{"compound": "argutite (GeO2)", "system": "Se dopant on a Ge site (SeGe), 1 of 16 replaced", "method": "HISS", "computed largest energy gap near the Fermi level [eV]": 3.943, "computed energy gap between occupied and unoccupied states [eV]": 3.943, "experimental value": "undoped GeO2 (rutile, P42/mnm): band gap 4.68 eV"}
{"compound": "K2ThSnSe4", "space_group": "P2/m", "system": "neutral Th-site vacancy (VTh), supercell of 32 atoms", "method": "HSE06 hybrid DFT", "computed largest energy gap near the Fermi level [eV]": 1.363, "computed energy gap between occupied and unoccupied states [eV]": 1.225}
{"compound": "LiGaAs2O7", "space_group": "C2", "system": "neutral Ga interstitial, 33-atom cell", "method": "r2SCAN meta-GGA", "computed largest energy gap near the Fermi level [eV]": 2.188, "computed energy gap between occupied and unoccupied states [eV]": 0.000}
{"compound": "Sc2GaAl5N8", "space_group": "Cm", "system": "neutral Al-site vacancy (VAl) (site 3 of 4), supercell of 32 atoms", "method": "HSE06 hybrid DFT", "computed largest energy gap near the Fermi level [eV]": 1.553, "computed energy gap between occupied and unoccupied states [eV]": 1.488, "net spin magnetisation per cell [μB]": 1, "maximum site-projected spin moment [μB]": 0.512}
{"compound": "InAl4N5", "space_group": "Imm2", "method": "OFR2", "computed largest energy gap near the Fermi level [eV]": 2.260, "computed energy gap between occupied and unoccupied states [eV]": 2.260, "experimental value": "Al0.8In0.2N (alloy, P63mc): band gap 4.24 eV (film, along c, 300 K, spectroscopic ellipsometry)"}
{"compound": "InS", "system": "sheet", "method": "HSE12s", "computed largest energy gap near the Fermi level [eV]": 2.596, "computed energy gap between occupied and unoccupied states [eV]": 2.596}
{"compound": "NbVO5", "space_group": "C2", "system": "neutral vanadium antisite on the Nb site, supercell of 28 atoms", "method": "DD-r2SCANH", "computed largest energy gap near the Fermi level [eV]": 3.361, "computed energy gap between occupied and unoccupied states [eV]": 3.361}
{"compound": "LiLa2FeO6", "space_group": "R-3", "method": "HLE17", "remark": "not the ground state", "computed largest energy gap near the Fermi level [eV]": 1.096, "computed energy gap between occupied and unoccupied states [eV]": 1.096}
{"compound": "BaSrBiSbO6", "space_group": "R3", "system": "Rb dopant on a Ba site (RbBa), 1 of 4 replaced", "method": "HSE06 hybrid DFT", "remark": "doubtful: the run may have ended in a false, metastable or unconverged electronic or spin state", "computed largest energy gap near the Fermi level [eV]": 2.688}
{"compound": "Bi2STeCl2", "space_group": "P3m1", "method": "rVV10", "computed largest energy gap near the Fermi level [eV]": 0.928, "computed energy gap between occupied and unoccupied states [eV]": 0.928}
{"compound": "Ba3In2O6", "space_group": "I4/mmm", "method": "DFT (PBEsol)", "computed largest energy gap near the Fermi level [eV]": 0.971, "computed energy gap between occupied and unoccupied states [eV]": 0.971, "experimental value": "band gap 2.8 eV (tetragonal, powder)"}
{"compound": "InSbSe3", "system": "neutral Se vacancy (next to 1 In and 2 Sb) in a sheet, 20-atom cell", "method": "mBEEF", "computed largest energy gap near the Fermi level [eV]": 0.357, "computed energy gap between occupied and unoccupied states [eV]": 0.229}